Calculated properties

tetragonal Zn2SiO4 (zinc silicate) (space group I-42d, No. 122) (at 9 GPa) was studied in r2SCAN meta-GGA, where its lattice constant a equals 6.861 Å, its lattice constant c equals 6.357 Å, its density equals 4.946 g/cm³ and its mean distance to the nearest neighbour equals 1.710 Å. In the lab, Zn2SiO4 (I-42d) at ambient pressure shows a = 7.007, c = 6.464 Å (diffraction structure refinement). In the lab, Zn2SiO4 (willemite, R-3) at ambient pressure shows a density of 4.17 g/cm³ (X-ray density from cell).